First-principles data

SrBi2O6 (P-31m, no. 162), uniaxial [11-20] strain of +2%; DD-r2SCANH; calculated smallest direct gap: 3.479 eV; median photon energy hν for optical transitions: 9.438 eV
TeO3 (R-3c), -0.8% uniaxial strain along [0001]; r²SCAN; calculated smallest direct gap: 2.032 eV
GeSe2 (I-42d), +2.4% biaxial strain in the (001) plane; evGW@r2SCAN; calculated smallest direct gap: 3.549 eV [measured: unstrained GeSe2 (P21/c): band gap 2.5 eV (crystalline)]
TiSn2O6 (P-31m); HSE06; calculated smallest direct gap: 4.179 eV
MgCd2Hg2S5 (R3m, no. 160), pressure: 2 GPa; r²SCAN; calculated smallest direct gap: 0.872 eV
PdPtSi2S6 (Cm, no. 8); vdW-DF-C09; calculated smallest direct gap: 1.356 eV
cubic KTaO3, under +2.25% shear between [110] and [001]; LDA; calculated smallest direct gap: 2.648 eV [measured: unstrained KTaO3 (Pm-3m): smallest direct gap 4.15 eV (295 K, spectroscopic ellipsometry)]
Pb4H6Cl10Si4 (P-1, no. 2), pressure: 4.5 GPa; HSEsol; calculated smallest direct gap: 2.636 eV